Computed values

formula	symmetry	system	theory	remark	result	experiment
S₂Sn	-	Se-on-S substitution in a sheet, 1 of 24 replaced	PBEsol	-	CBM depth below vacuum 5.20 eV	-
AlAs₂In₂Sb (010) surface	Imm2	slab thickness = 8.6 Å	LDA	-	surface energy σ 0.66 J m-2	-
AgBiP₂Se₆	R-3	2D slab, thickness of 3 layers	LDA	doubtful	CBM depth below vacuum 4.54 eV	-
wurtzite TeZn	P6₃mc	neutral vacant Zn site, biaxial ε_∥ = +1% on (0001), 36 atoms/cell	PBE+D3(BJ)	doubtful	net magnetic moment of the simulation cell (spin only) 0.481 μB; max. atomic spin moment m_s 0.080 μB	-
CsCl-type AlIr (110) surface	-	slab thickness = 4.2 Å	PBE	-	workfunction 5.11 eV	-
Heusler AlRu₂Ti	-	-	PBE	doubtful	average DOS within approximately ±0.4 eV of the Fermi level 0.734 states/eV per atom	-
Mo (110) surface	Im-3m	slab thickness = 6.6 Å	r2SCAN	-	theoretical band gap E_g 0.00 eV	bulk Mo (Im-3m): band gap = 0 eV (a metal, no gap)
AgH₈Li₂N₄Na	C2	-	PBEsol	-	heat of formation -0.37 eV atom⁻¹	-